DFT results

Crystal; Space group; Case; Method; Remark; Result; experimental value
C₈H₁₈As₂O₄; C2/m; at 1 GPa; HSE06+D3; -; "calculated direct band gap 5.569 eV; hole effective mass (harmonic mean over directions) 4.415 m₀"; -
6H-zinc sulphide; -; -; HSE06; -; "calculated direct band gap 3.337 eV; hole effective mass (harmonic mean over directions) 0.435 m₀"; "band gap = 3.84 eV (6H); ZnS (phase not stated): hole mass = 0.58 m_e"
K₂NiH₄; I4/mmm; +1.5% shear strain between [001] and [100]; SCAN+rVV10; -; calculated direct band gap 1.667 eV; -
Cu4P3S4; P-1; -0.8% biaxial strain in the (001) plane; B1WC; -; calculated direct band gap 2.253 eV; -
ZnAl3AsTe4; P1; -; r²SCANh; -; calculated direct band gap 2.675 eV; -
Ca₂CdPBi; Cmc2₁; -0.75% uniaxial strain along [100]; PBEsol; doubtful: the gap is so narrow that the bands may be crossed or inverted; calculated direct band gap 0.111 eV; -
normal spinel magnesium aluminum oxide; -; -0.5% biaxial strain in the (110) plane; HSE06; -; "calculated direct band gap 7.255 eV; hole effective mass (harmonic mean over directions) 2.208 m₀; total energy per atom referenced to zero strain 0.706 meV per atom; avg. in-plane stress (+ = tension) -2.133 GPa"; -
indium(III) nitride (InN); P4₂/mnm; -1.5% biaxial strain in the (001) plane; HSE06; -; "calculated direct band gap 0.876 eV; total energy per atom referenced to zero strain 4.427 meV per atom; avg. in-plane stress (+ = tension) -2.750 GPa"; unstrained InN (P63mc): band gap = 0.69 eV
ordered CdSe₀.₂Te₀.₈; I4̄; -; PBE0@PBE; -; calculated direct band gap 1.945 eV; CdSe0.2Te0.8 (alloy, F-43m): band gap = 1.43 eV (photoluminescence)
Mg4SSe3; Amm2; +2.4% biaxial strain in the (001) plane; DD-r²SCANH; -; calculated direct band gap 4.370 eV; -
KInP₂S₇; C2; at 1 GPa; PBEsol; -; calculated direct band gap 2.041 eV; -
MgCdHg₂Se₄; R3m; -; HSE06; -; calculated direct band gap 0.698 eV; -
NaAuS₂; Cmcm; -; PBEsol; -; calculated direct band gap 0.721 eV; -
Cs₂CeBr₆; P3̄m1; -; HSE06; -; "calculated direct band gap 2.763 eV; Hill-averaged shear modulus G_H 3.17 GPa; Hill Young's modulus E_H 8.45 GPa; C11 18.76 GPa; C12 6.65 GPa; C13 3.85 GPa"; -
Hg₂Mg₄SeTe₅; P3m1; -; PBEsol; -; calculated direct band gap 0.223 eV; -
La₃CuSnSe₇; P6₃; -; PBEsol; -; calculated direct band gap 1.386 eV; -